DFT results

orthorhombic Zn2SnSSe2 [#44] | r2SCAN-L | density of states within about 0.2 eV of the Fermi level 0.187 states/eV per atom
triclinic C5H10N2O7P2 [#2], at p = 6 GPa | HSE06+D3 | volume 7.7 Å³ per atom [expt.: C5H10N2O7P2 (P-1) at ambient pressure: volume = 9.14 Å³/atom (298 K, diffraction)]
tetragonal NaPrRuH6 [#131] | PET-OMat-S (machine-learned potential) | formation energy -0.48 eV per atom
monoclinic BaBi2O6 [#15] | r2SCAN0 | computed band gap 3.39 eV [expt.: BaBi2O6 (PbSb2O6 type, P-31m): band gap = 1.93 eV]